Calculated properties

Crystal; Space group; Case; Theory; Result; lab value
PbHgSeTe; P3m1; -; DFT-HSE06; calculated band gap 0.31 eV; -
Ga3AlN4; P3m1; +1.6% uniaxial strain along [0001]; HSE06@PBE; calculated smallest direct gap 3.420 eV; Ga3AlN4 (alloy, P63mc): band gap = 3.95 eV (film, 106 nm, 300 K, spectroscopic ellipsometry)
LaAg7O12; Im-3; -; AM05; density of states within about 0.4 eV of the Fermi level 0.362 states/eV per atom; -
strontium orthostannate (Sr2SnO4); P42/ncm; -; DFT-HSE06; volume 14.9 Å³/atom; -